1. AuCu4 (R-3m): DFT-PBEsol density of states within about 0.2 eV of the Fermi level 0.307 states/eV per atom
2. WReSSe3 (P3m1), at 1 GPa: r²SCAN+rVV10 density of states within about 0.2 eV of the Fermi level 0.411 states/eV per atom, spin polarisation near the Fermi level 54.76 %, largest spin moment on one atom 0.770 μB
3. SrAg2Sn2 (I4/mmm): DFT-PBE density of states within about 0.2 eV of the Fermi level 0.313 states/eV per atom
4. PtPd3Ni2Si3 (Amm2), ε = +3% along [100], all other strain components zero: LDA (VWN) density of states within about 0.2 eV of the Fermi level 0.235 states/eV per atom
5. MnP-type VAs (Pnma): DFT-PBE density of states within about 0.2 eV of the Fermi level 0.606 states/eV per atom
6. HfTi2N3 (I4/mmm): DFT-PBEsol density of states within about 0.2 eV of the Fermi level 0.363 states/eV per atom
7. TaSn2Se6 (P-3m1), (0001) biaxial strain, ε = +3%: DFT (LDA) density of states within about 0.2 eV of the Fermi level 0.312 states/eV per atom
8. HfCu5 (F-43m), at 10 GPa: DFT-PBE density of states within about 0.2 eV of the Fermi level 0.543 states/eV per atom
9. CoNi2Cu3Sn2 (Pm): DFT (r2SCAN) density of states within about 0.2 eV of the Fermi level 0.572 states/eV per atom
10. Hf2VS6 (C2/m), (010) biaxial strain, ε = +2.4%: PBE+D3(BJ) density of states within about 0.2 eV of the Fermi level 0.455 states/eV per atom, spin polarisation near the Fermi level 95.18 %, largest spin moment on one atom 1.013 μB, energy relative to the unstrained cell 6.281 meV/atom, mean in-plane stress, positive in tension 2.145 GPa
11. Si2CGe (P-4m2), (001) biaxial strain, ε = -1%: DFT-PBE density of states within about 0.2 eV of the Fermi level 0.221 states/eV per atom, energy relative to the unstrained cell 2.073 meV/atom, mean in-plane stress, positive in tension -2.221 GPa
12. FeCo3PtNi3 (P-4m2), +1.6% [001] uniaxial strain: vdW-DF-C09 density of states within about 0.2 eV of the Fermi level 1.064 states/eV per atom, spin polarisation near the Fermi level -61.30 %, largest spin moment on one atom 2.616 μB
13. HfMo2N3 (P-3m1): DFT (r2SCAN) density of states within about 0.2 eV of the Fermi level 0.482 states/eV per atom
14. Tl2AgTiF6 (Fm-3m), (001) biaxial strain, ε = +0.5%: DFT-PBE (remark: doubtful) density of states within about 0.2 eV of the Fermi level 0.657 states/eV per atom
15. cubic LaCoO3, at 7.5 GPa: DFT (LDA) (remark: doubtful: the result may owe much to the strain of another method's geometry) density of states within about 0.2 eV of the Fermi level 0.841 states/eV per atom, spin polarisation near the Fermi level -80.00 %, largest spin moment on one atom 1.225 μB
16. Ag3Sb (P-6m2): DFT-PBEsol density of states within about 0.2 eV of the Fermi level 0.341 states/eV per atom
17. VMn (Pm-3m), +5.4% shear strain between [001] and [110]: DFT-PBEsol (remark: doubtful) density of states within about 0.2 eV of the Fermi level 0.364 states/eV per atom
18. CoVSi2 (P4/mmm): optB86b-vdW density of states within about 0.2 eV of the Fermi level 0.873 states/eV per atom, mean Fermi velocity 1.961 10⁵ m/s
19. ordered NiGe0.5Si0.5 (Pmc2_1), (010) biaxial strain, ε = -0.5%: DFT-PBE density of states within about 0.2 eV of the Fermi level 0.279 states/eV per atom, energy relative to the unstrained cell 0.597 meV/atom, mean in-plane stress, positive in tension -1.337 GPa
20. LaPd3B (Pm-3m), at 8 GPa: DFT-PBE density of states within about 0.2 eV of the Fermi level 0.883 states/eV per atom
21. TaWS8 (P422): DFT-PBE density of states within about 0.2 eV of the Fermi level 0.269 states/eV per atom, shear modulus (Hill average) 41.16 GPa, Young's modulus (Hill average) 103.6 GPa, elastic constant C11 128.0 GPa, elastic constant C12 65.37 GPa, elastic constant C13 18.60 GPa
22. PdNiGeSi (Pm): MS2 density of states within about 0.2 eV of the Fermi level 0.258 states/eV per atom
23. rock salt ZrN (Fm-3m), (001) biaxial strain, ε = +2.4%: DFT-PBEsol density of states within about 0.2 eV of the Fermi level 0.340 states/eV per atom, mean Fermi velocity 9.885 10⁵ m/s, energy relative to the unstrained cell 25.25 meV/atom, mean in-plane stress, positive in tension 13.49 GPa
24. SrCaCu2Sb2 (P-3m1): WC (remark: doubtful) density of states within about 0.2 eV of the Fermi level 0.068 states/eV per atom
25. LaMnAg2 (P4/mmm): DFT-PBEsol density of states within about 0.2 eV of the Fermi level 0.730 states/eV per atom, mean Fermi velocity 4.095 10⁵ m/s, spin polarisation near the Fermi level -19.71 %, largest spin moment on one atom 3.891 μB
26. ZrRuNiSi2 (I-4m2): DFT (LDA) density of states within about 0.2 eV of the Fermi level 0.499 states/eV per atom
27. LaBiTi2O6 (P4/mmm): DFT (r2SCAN) density of states within about 0.2 eV of the Fermi level 0.608 states/eV per atom
28. NbSe2 (P6_3/mmc), at 2 GPa: PBE+D3(BJ) density of states within about 0.2 eV of the Fermi level 0.819 states/eV per atom, Drude plasma energy (mean over directions) 3.225 eV, Drude plasma energy (in the basal plane) 3.627 eV, Drude plasma energy (along c) 2.211 eV, resistivity times mean free path, ρλ (mean over directions) 14.78 10⁻¹⁶ Ω m², resistivity times mean free path, ρλ (in the basal plane) 11.70 10⁻¹⁶ Ω m²; vs measured: NbSe2 (P63/mmc): plasma energy = 2.71 eV (in the basal plane, from the integrated optical conductivity, on a single crystal); NbSe2 (P63/mmc) at ambient pressure: plasma energy = 1.21 eV (along c, conductivity sum rule to 8)
29. PbHfCSn (R3m): DFT (LDA) density of states within about 0.2 eV of the Fermi level 0.275 states/eV per atom
30. Mn2NiCu (R3m): WC density of states within about 0.2 eV of the Fermi level 1.228 states/eV per atom, mean Fermi velocity 2.435 10⁵ m/s
31. NbTiV2Si4 (Pmmm): DFT-PBE density of states within about 0.2 eV of the Fermi level 0.669 states/eV per atom
32. AlBP2 (P-3m1), at 0.5 GPa: r²SCAN+D4 density of states within about 0.2 eV of the Fermi level 0.284 states/eV per atom